CsMg2Cd2As3 in Pmmm; GGA-PBEsol; theoretical lowest direct bandgap 0.598 eV
BaHfV2O8 in P-3m1; HSE06; theoretical lowest direct bandgap 4.723 eV
C10H6N4O4 in Fmmm, at 1 GPa; HSE06+D3(BJ); theoretical lowest direct bandgap 3.036 eV
NaSbO3 in Cmcm, -1% uniaxial strain along [010]; HSE06@PBE; theoretical lowest direct bandgap 2.594 eV [measured: unstrained NaSbO3 (ilmenite, R-3): band gap 3.6 eV]
LaTaN2O in Fmmm, +1.5% biaxial strain in the (001) plane; GGA-PBEsol; theoretical lowest direct bandgap 0.709 eV [measured: unstrained LaTaN2O (alloy, Imma): band gap 2.0 eV (optical measurement)]
Li2BaSiO4 in I-42m, +2% biaxial strain in the (100) plane; B3PW91; theoretical lowest direct bandgap 6.655 eV; median photon energy of the optical transitions 12.92 eV
RbMoO3Cl in P21/m, on the lattice of RbUO3Cl; r²SCAN; theoretical lowest direct bandgap 1.609 eV
Al5BNP3As2 in Pm, +2% biaxial strain in the (100) plane; HSE06; theoretical lowest direct bandgap 0.755 eV; total energy per atom referenced to zero strain 8.600 meV atom⁻¹; average in-plane stress (tensile positive) 3.841 GPa
GaN in R3m; LDA; theoretical lowest direct bandgap 1.952 eV [measured: GaN (P63mc): band gap 3.44 eV (direct)]
Ca2SnSiP4 in I-4; SCAN0; theoretical lowest direct bandgap 3.373 eV
Rb4HClBr2 in P2/m; HSE06; theoretical lowest direct bandgap 4.845 eV
W2Mo2S5Te3 in P3m1; HSE06+D3(BJ); theoretical lowest direct bandgap 1.001 eV
C18H12Br4 in P-1; HSE06+D3; theoretical lowest direct bandgap 2.200 eV
CaPb3Ge2O8 in C2; HSE06; theoretical lowest direct bandgap 4.105 eV; hole conductivity effective mass (directional harmonic mean) 1.490 m₀
ferroelectric orthorhombic HfO2; HSE06; theoretical lowest direct bandgap 6.327 eV [measured: HfO2 (phase not stated): smallest direct gap 5.9 eV]
Hg3ZnS2Te2 in P3m1; HSE06 (remark: doubtful: the run may have ended in a false, metastable or unconverged electronic or spin state); theoretical lowest direct bandgap 0.156 eV
Ga6TeSe2S3 in P3m1; HSE06+D3; theoretical lowest direct bandgap 0.865 eV
Cu3VSe4 in Pmn21; HSE06; theoretical lowest direct bandgap 0.993 eV
Cs2MgGeS4 in I-42m; r²SCAN; theoretical lowest direct bandgap 3.298 eV
B4 MgSe; TASK; theoretical lowest direct bandgap 5.062 eV [measured: MgSe (zinc blende, F-43m): band gap 4.05 eV (300 K)]
CsVCl6 in F-43m; HISS; theoretical lowest direct bandgap 2.648 eV; shear modulus (VRH average) 1.43 GPa; E_VRH 3.90 GPa; ΔE (vs. R-3m phase) -12.02 meV atom⁻¹; Poisson's ratio from the Hill-averaged bulk and shear moduli 0.364; longitudinal acoustic velocity (polycrystalline average) 1.673 km/s
Ba2NiPtO6 in P3m1; HSE06; theoretical lowest direct bandgap 2.451 eV
S8O in Pca21, at 8 GPa; r²SCAN; theoretical lowest direct bandgap 2.094 eV
InAlS2 in I-42d; evGW0@r2SCAN; theoretical lowest direct bandgap 3.074 eV